When TaWPtS₆ (Cm, No. 8) is calculated with r2SCAN+D3(BJ), the volume is 19.1 Å³/atom. We ran HSE06+D3(BJ) on C₁₆H₆N₄O₄ (P2₁, No. 4) and found that its lowest optical phonon at the zone centre (negative if imaginary) is 23.21 cm⁻¹. We ran HSE06 on Ni₂Cu₄Al (R3m, No. 160) (-0.8% (0001) biaxial strain) and found that its net magnetic moment is 0.17 μB/atom. When BaNa₂SiS₃Se (P1, No. 1) is calculated with SG4, the theoretical band gap is 2.68 eV. We ran PBEsol on Co₅Hg (Cmmm, No. 65) and found that its density is 11.55 g/cm³, its mean distance to the nearest neighbour is 2.446 Å, its lattice constant a is 3.641 Å, its lattice constant b is 10.70 Å, its lattice constant c is 3.654 Å and its mean distance from the Co site to its first shell of neighbours is 2.669 Å. When B₃Sb₂As (P3m1, No. 156) is calculated with rSCAN, the hole mass (harmonic mean over directions) is 0.206 m_e. We ran PBEsol on In₂Al₄P₃Sb₃ (P3m1, No. 156) and found that its volume is 26.2 Å³/atom. We ran N12 on VCuSn2 (P4/mmm) (remark: not the ground state; doubtful) and found that its volume is 17.4 Å³/atom. When Mg₂LaSmCu₄ (P6̄m2, No. 187) is calculated with PBEsol, the spin polarisation near the Fermi level is 65.22 % and the largest spin moment on one atom is 5.508 μB. When Nb₅Pb (Cmmm, No. 65) is calculated with BEEF-vdW, the density of states within about 0.2 eV of the Fermi level is 0.874 states/eV per atom. When SrBiO₃ (P2₁/c, No. 14) is calculated with r2SCAN-L, the theoretical smallest direct gap is 1.182 eV. When CaPt₂GeSi (P4/nmm, No. 129) is calculated with r2SCAN+rVV10, the formation energy is -0.92 eV/atom. We ran PBEsol on gallium tantalate (GaTaO₄) (P1, No. 1) and found that its mean electron effective mass is 2.68 m_e. We ran r²SCAN on Zr3TiC2Sn2 (P3m1) (+3.6% uniaxial strain along [11-20], other dimensions held) and found that its mean distance to the nearest neighbour is 2.458 Å, its shortest distance from Ti to its first shell of neighbours is 2.178 Å and its longest distance from Ti to its first shell of neighbours is 2.238 Å. When Ti3Pd2PtIn3 (P-62m) is calculated with PBEsol, the formation energy is -0.49 eV/atom. We ran r²SCAN on ZnGeS₃ (R3̄, No. 148) and found that its hole mass (harmonic mean over directions) is 0.466 m_e. When IrPdSi (P4/nmm, No. 129) is calculated with r2SCAN-L, the density of states within about 0.2 eV of the Fermi level is 0.696 states/eV per atom. When C₂₂H₁₀Cl₄N₂ (P1̄, No. 2) (under 1.5 GPa) is calculated with PET-OMat-S+D3(BJ) (machine-learned potential), the volume is 11.1 Å³/atom. When C22H10Cl4N2 (P-1) at ambient pressure is measured, the volume is 12.57 Å³/atom (174 K, diffraction). We ran r²SCAN on RbMgCrCl₆ (P312, No. 149) (collinear AFM, moments changing sign from one (101̄1) plane to the next) and found that its net magnetic moment is 0.00 μB/atom. We ran r²SCAN on MnNi₅Cu₆ (Immm, No. 71) (under 6 GPa) and found that its theoretical band gap is 0.00 eV. We ran r²SCAN on cubic antiperovskite Ba₃SnO (uniaxial strain ∥ [001]: +3%, transverse dimensions constant) (remark: doubtful: differences from other cells or methods may come from unequal k-meshes, smearings or other settings; without LO-TO splitting) and found that its highest zone-center phonon frequency is 170 cm-1. When Co₂PdPtNi₅ (P1̄, No. 2) (P1̄ configuration, 0% heteroatomic pairs) is calculated with PET-OMat-S (machine-learned potential), the formation energy is -0.01 eV/atom. When EuCoRh₄P₂ (Immm, No. 71) is calculated with r²SCAN, the net magnetic moment is 0.99 μB/atom. When MnFe₆ (C2/m, No. 12) (uniaxial [010] strain of +3%) is calculated with PBEsol (remark: not the ground state; doubtful), the net magnetic moment is 0.64 μB/atom. We ran PBEsol on Rh₃Ni₅ (I4̄m2, No. 119) and found that its formation energy is 0.05 eV/atom. When AgCu₂AsSe₄ (P4̄2m, No. 111) is calculated with PBEsol, the lattice constant a is 5.304 Å, the lattice constant c is 5.654 Å, the density is 6.533 g/cm³ and the mean distance to the nearest neighbour is 2.488 Å. We ran PBE on PrNi₃Ge₂ (P6/mmm, No. 191) and found that its lattice constant a is 5.440 Å and its lattice constant c is 3.697 Å. When Ca₃Ga₃Sn₂VO₁₄ (P321, No. 150) is calculated with DD-r2SCANH, the theoretical smallest direct gap is 3.959 eV and the median energy of the optical transitions is 9.986 eV. We ran sX-LDA on Bi₂Sb₂Te₃S₃ (Pm, No. 6) and found that its theoretical smallest direct gap is 0.337 eV. When L12 FePt3 (Pm-3m) is calculated with PBEsol+SOC (remark: not the ground state), the net magnetic moment is 1.05 μB/atom. Experimentally, FePt3 (disordered, Fm-3m) has a saturation moment per atom of 1 μB (disordered by plastic deformation, 24.9 at.% Fe). When Sr₃AsClBr₂ (P4/mmm, No. 123) (+1% (001) biaxial strain) is calculated with TASK, the theoretical band gap is 2.89 eV. When InAs7O12 (P1) is calculated with r2SCAN+D3(BJ), the volume is 14.7 Å³/atom.